Simulation summary

[r²SCAN] Ag3SbO4 (P-43n, no. 218), uniaxially strained by -2% along [110] (remark: without LO-TO splitting): top optical phonon = 681 cm⁻¹
[HSE06] Pb2ScNbO6 (P4/mmm, no. 123) (remark: without LO-TO splitting): top optical phonon = 763 cm⁻¹
[PBEsol] ZnCdHg2Te4 (P-42m, no. 111) (remark: without LO-TO splitting): top optical phonon = 166 cm⁻¹
[optB88-vdW] WMoAl2 (Pmmm) (remark: without LO-TO splitting): top optical phonon = 371 cm⁻¹
[SevenNet-l3i5 (machine-learned potential)] Au2AgSn3In2 (C222, no. 21), constrained to the Au2Ni3AgIn2 lattice (remark: without LO-TO splitting): top optical phonon = 262 cm⁻¹
[r²SCAN] Hg6S5Se (P3m1, no. 156) (remark: without LO-TO splitting): top optical phonon = 279 cm⁻¹
[PET-OMat-S (machine-learned potential)] Ru (Pm-3n, no. 223) (remark: without LO-TO splitting): top optical phonon = 306 cm⁻¹
[MACE-MPA-0 (machine-learned potential)] MnFePtGa (F-43m, no. 216), constrained to the MnFeNiGa lattice (remark: without LO-TO splitting): top optical phonon = 273 cm⁻¹
[MACE-MPA-0 (machine-learned potential)] NaIrS2 (R-3m, no. 166) (remark: without LO-TO splitting): top optical phonon = 339 cm⁻¹
[PBEsol] W5VN6 (P-6m2, no. 187) (remark: without LO-TO splitting): top optical phonon = 586 cm⁻¹
[r²SCAN] ordered Mg0.5Zn0.5Te (Pmc2_1, no. 26) (remark: without LO-TO splitting): top optical phonon = 260 cm⁻¹
[r²SCAN] SrAuSb (P-6m2, no. 187), uniaxially strained by +1.6% along [11-20] (remark: without LO-TO splitting): top optical phonon = 147 cm⁻¹
[HSE06] YPt3P (P4mm), -1% biaxial strain in the (001) plane (remark: without LO-TO splitting): top optical phonon = 458 cm⁻¹
[PBEsol] Al6MoWCo4 (I4/mmm, no. 139) (remark: without LO-TO splitting): top optical phonon = 397 cm⁻¹
[WC] tetragonal AgGaS2, uniaxially strained by +1.5% along [001] (remark: without LO-TO splitting): top optical phonon = 352 cm⁻¹ [measured: unstrained AgGaS2 (I-42d): highest zone-centre phonon = 368.3 cm⁻¹ (E(TO) mode)]
[HSE06+D3] 2H-WSe2 (P63/mmc), +1.2% shear strain between [11-20] and [1-100] (remark: without LO-TO splitting): top optical phonon = 323 cm⁻¹ [measured: unstrained WSe2 (P63/mmc): highest zone-centre phonon = 310 cm⁻¹ (resonant Raman scattering)]